We ran rev-vdW-DF2 on Bi replacing Cu in copper diselenite (CuSe2O5) (space group P-1) (1 out of 4) (remark: doubtful: the moment doesn't fit the electron count, so bands are partly filled on this k-mesh) and found that its calculated widest gap near the Fermi level is 0.757 eV and its calculated gap between filled and empty levels is 0.000 eV.
When a (111)-oriented L12 cerium trialuminide surface (film 14.9 angstroms in thickness) is calculated with PET-OMat-S (machine-learned potential), the surface energy is 0.96 J/m2.
Experimentally, ScCl3 (R-3) has a volume of 26.11 Å³/atom (293 K, diffraction). When scandium chloride (ScCl3) (space group R-3) is calculated with PBE+D3(BJ), the volume is 25.6 Å³/atom.
When a neutral Rb monovacancy in rock salt rubidium bromide (32-atom cell, Br-rich growth conditions) is calculated with PBEsol, the formation energy is 1.13 eV.
When a (110)-oriented ZnPdZr2 surface (space group P4/mmm) (film 7.1 angstroms in thickness) is calculated with PBEsol, the mean distance to the nearest neighbour is 2.793 Å, the distance between the film's outermost nuclei is 5.183 Å and the shortest distance between two atoms is 2.738 Å.
When As substituting for Se in Sn2S3Se (space group Imm2) (1 in 4) is calculated with r²SCAN, the lattice constant a is 7.309 Å, the lattice constant b is 7.589 Å, the lattice constant c is 10.64 Å, the mean distance from the doped site to its 3 nearest neighbours is 2.700 Å and the change in volume per atom is 0.112 %.
When ZnFe5O8 (space group F-43m) is calculated with PBEsol (remark: not the ground state), the lattice constant a is 8.072 Å, the density is 5.968 g/cm³, the mean distance to the nearest neighbour is 1.914 Å and the mean distance from Fe to its 4 nearest neighbours is 1.917 Å.
We ran r²SCAN on a (0001)-oriented Ni9PtFe2 surface (space group P-3m1) (film 6.2 angstroms in thickness) (remark: doubtful: it includes the strain energy of another functional's geometry) and found that its surface energy is 2.31 J/m2.
When GeSb2Se2Te2 (space group R3m) is calculated with HSE06 (remark: doubtful: the step to a band edge, which was taken from another method's bands, may not hold here), the calculated smallest direct gap is 0.663 eV.
We ran SevenNet-l3i5 (machine-learned potential) on a (0001)-oriented beta-germanium nitride surface (space group P6_3/m) (film 4.7 angstroms in thickness) and found that its surface energy is 2.04 J/m2.
When Al2AsSb (space group P-4m2) is calculated with PBEsol, the hole mass (harmonic mean over directions) is 0.188 m_e.
We ran optB86b-vdW on a (001)-oriented Zr2HfN3 surface (space group Immm) (film 4.8 angstroms in thickness) and found that its work function is 3.43 eV.
When a neutral B monovacancy in Ga2BAs3 (space group P3m1) (24-atom simulation cell, with respect to the elemental phases) is calculated with r²SCAN (remark: doubtful), the formation energy is 0.79 eV.
We ran PET-OMat-S (machine-learned potential) on V2CP MAX phase and found that its formation energy is -0.71 eV/atom.
We ran r²SCAN on a neutral As monovacancy (next to 2 Al, 1 Ga and 1 In) in Al4GaInAs6 (space group P2) (simulation box of 24 atoms) (remark: doubtful) and found that its net spin moment of the cell is 0.331 μB and its largest spin moment on one atom is 0.032 μB.
When HfWC (space group P3m1) is calculated with r²SCAN, the density of states within about 0.2 eV of the Fermi level is 0.246 states/eV per atom and the mean Fermi velocity is 2.342 10⁵ m/s.
When a (10-10)-oriented BaCP2 surface (space group R-3m) (film 6.0 angstroms in thickness) is calculated with MACE-MPA-0 (machine-learned potential), the surface energy is 0.06 J/m2.
We ran PBE on a (001)-oriented B31 nickel monosilicide surface (film 8.4 angstroms in thickness) and found that its surface energy is 1.88 J/m2.
When SiC (phase not stated) is measured, the electron affinity is 4 eV. We ran LAK on a two-dimensional structure of silicon carbide (SiC) (space group P-6m2) (4-layer stack) (remark: doubtful) and found that its electron affinity is 3.18 eV.
When a (001)-oriented Nb4TaN5 surface (space group I4/m) (film 4.3 angstroms in thickness) is calculated with PBEsol (remark: doubtful), the density of states within about 0.2 eV of the Fermi level is 0.571 states/eV per atom.
We ran PBE on a (100)-oriented RhLaSi3 surface (space group I4mm) (film 8.5 angstroms in thickness) and found that its work function is 4.03 eV.
When the (11-20) surface of NaLuS2 (space group R-3m) (5.7 Å film) is calculated with HSE06, the ionization potential is 5.18 eV.
When Co2PBr (space group P-6m2) is calculated with PBE, the lattice constant a is 3.259 Å and the lattice constant c is 6.308 Å.
We ran PBE on a (100)-oriented GaAlN2 surface (space group Pca2_1) (film 13.7 angstroms in thickness) and found that its calculated band gap is 2.10 eV.
When LuLaS3 (space group P2_1/m) is calculated with HSE06@PBE, the calculated band gap is 2.85 eV.
When Mn2ZnS4 (space group Fd-3m) is calculated with PBEsol, the density of states within about 0.4 eV of the Fermi level is 0.603 states/eV per atom, the spin polarisation near the Fermi level is -69.05 % and the largest spin moment on one atom is 2.030 μB.
We ran PBEsol on a (110)-oriented B2 RuHf surface (film 9.1 angstroms in thickness) and found that its mean distance to the nearest neighbour is 2.701 Å, its distance between the film's outermost nuclei is 6.793 Å and its shortest distance between two atoms is 2.636 Å.
When a sheet of NbOBrI (space group C2) (2 layers) is calculated with PBE, the ionization potential is 5.55 eV.
When Pt8SiGe3 (space group P4/mmm) is calculated with PBE, the volume is 16.8 Å³/atom.
When Fe0.6Ni0.4 (alloy, Fm-3m) is measured, the saturation moment per atom is 1.78 μB (magnetisation). We ran LAK on Ni2Fe3 (space group C2/m) and found that its magnetic moment is 1.98 μB/atom.
We ran HSE06@PBE on a two-dimensional structure of SnGeSSe (space group Pmc2_1) (3-layer stack) (remark: doubtful) and found that its electron affinity is 3.98 eV.
We ran PBE on Au2SbAsO8 (space group C2) (remark: doubtful) and found that its electron effective mass is 3.49 m_e.